DFT results

At the DFT-LDA level, a (001)-oriented surface of vanadium tetraphosphide (C2/m, monoclinic) (9.8 Å slab) (remark: doubtful) shows a work function φ of 5.29 eV.

According to rev-vdW-DF2, a sheet of ZrSe2 (P-6m2) (1 layer) has a formation enthalpy of -1.14 eV per atom.

According to DFT (PBEsol), Li substituting for Ag in Ca3Ag2Zn (C2/m) (1 in 8) has a unit cell dimension a of 5.144 Å, a lattice parameter b of 15.47 Å, a c lattice constant of 3.652 Å, a mean distance between the dopant and its 8 nearest neighbours of 3.232 Å and an atomic volume change ΔΩ/Ω_0 of 1.300 %.

Experimentally, CrN (Fm-3m) has an ordered moment of 2.4 μB (for Cr, in the orthorhombic phase below the Néel point, by neutron diffraction). According to HSE03, cubic chromium nitride (remark: not the ground state) has a maximum site-projected spin moment of 2.882 μB.

At the HISS level, the (101) surface of Y2SiSe (I41/amd) (10.3 Å film) (remark: doubtful: it includes the strain energy of another functional's geometry) shows an E_surf of 0.95 J m-2.

According to HSEsol+SOC, the (11-20) surface of Y2LuScO6 (P-6m2) (7.2 Å film) has a calculated minimum direct band gap of 4.175 eV.

At the HSE12s level, a neutral Au-site vacancy (4-fold site) in Al4InAu3Ca2 (P-4m2, tetragonal) (30-atom supercell) shows a DOS within ~0.4 eV of E_F of 0.372 states/eV per atom.

According to r2SCAN meta-GGA, the neutral H interstitial in AlTa2ZrC2 (P63/mmc, hexagonal) (48-atom supercell) (remark: doubtful: the average over energy may be far from the value at the Fermi level itself, and can even change the other way) has a DOS within ~0.4 eV of E_F of 0.262 states/eV per atom.

According to r2SCAN meta-GGA, the (100) surface of YScInN3 (P4/nmm) (8.3 Å film) has an E_vac − E_CBM of 3.56 eV.

According to HSE06 hybrid DFT, a neutral As-site vacancy (site 4 of 4) in Al2Ga2PAs3 (Cm, monoclinic) (32-atom supercell) (remark: doubtful) has a calculated width of the largest electronic gap close to E_F of 0.862 eV, a total magnetization of the cell of 0.000 μB and a maximum site-projected spin moment of 0.000 μB.

According to MS2, the (010) surface of Ga2AlPAs2 (Imm2) (17.8 Å film) has an E_vac − E_CBM of 4.25 eV.

At the r²SCAN+rVV10 level, an As atom occupying an Al lattice site in delafossite silver aluminate (R-3m, rhombohedral) (on 1 of 16 sublattice sites) shows a substitution energy of 7.32 eV.

At the vdW-DF2 level, Bi2TbLi3 (P-3m1, trigonal) shows a magnetic moment per atom of 0.96 μB per atom.

At the MVS level, a (11-20)-oriented surface of BiInCsH (P3m1, trigonal) (4.8 Å slab) shows an IP of 4.03 eV.

According to r²SCAN+SOC, MgIrAgIn (F-43m) (remark: doubtful: it includes the strain energy of another functional's geometry) has a formation enthalpy of -0.21 eV per atom.

At the DFT (PBEsol) level, a neutral Se-site vacancy (site 4 of 8) in AlGa3Cu4Se8 (P1, triclinic) (32-atom supercell) shows an average nearest-neighbor outward relaxation at the defect site of 0.022 Å and a maximum host-atom displacement of 0.661 Å.

According to r2SCAN meta-GGA, a neutral In-on-Au antisite (site 1 of 5) in Au12CuIn3 (P4/mmm) (32-atom cell, from the pure elements) (remark: doubtful) has an E_f of -0.33 eV.

According to DFT (PBEsol), a neutral U-on-Ir antisite (next to 6 Sn and 3 U) in UIrSn (P-62m) (27-atom cell) has an average nearest-neighbor outward relaxation at the defect site of 0.048 Å and a maximum host-atom displacement of 0.494 Å.

According to MGGAC, the (110) surface of Zr3Cu4Al2 (C2/m) (7.6 Å film) has a DOS within ~0.2 eV of E_F of 0.940 states/eV per atom.

According to PET-OMat-S (machine-learned potential), a (101)-oriented surface of GaV4Ge (P4/mmm, tetragonal) (11.7 Å slab) has an E_surf of 2.29 J m-2.

According to PBEsol+SOC, a (110)-oriented film of Ir4Cr (approximately 8 Å thick, {210} in cubic notation, with cobalt replacing the outermost iridium) has a work function φ of 4.78 eV.

At the r²SCAN+rVV10 level, a Sb atom occupying a Si lattice site in zirconium silicate (I41/amd, tetragonal) (on 1 of 6 sublattice sites) shows a substitution energy of 8.53 eV.

According to DFT-LDA, a (110)-oriented surface of CoPd2K2S4 (Fmmm, orthorhombic) (10.5 Å slab) has a DOS within ~0.2 eV of E_F of 0.579 states/eV per atom, a spin polarization near the Fermi level of -91.33 % and a maximum site-projected spin moment of 1.388 μB.

According to HSE06 hybrid DFT, W substituting for Cu in CuCNS (P63mc) (1 in 8) has a calculated energy of the lowest unoccupied state relative to the highest occupied state of 0.948 eV, a total magnetization of the cell of 0.997 μB and a maximum site-projected spin moment of 0.371 μB.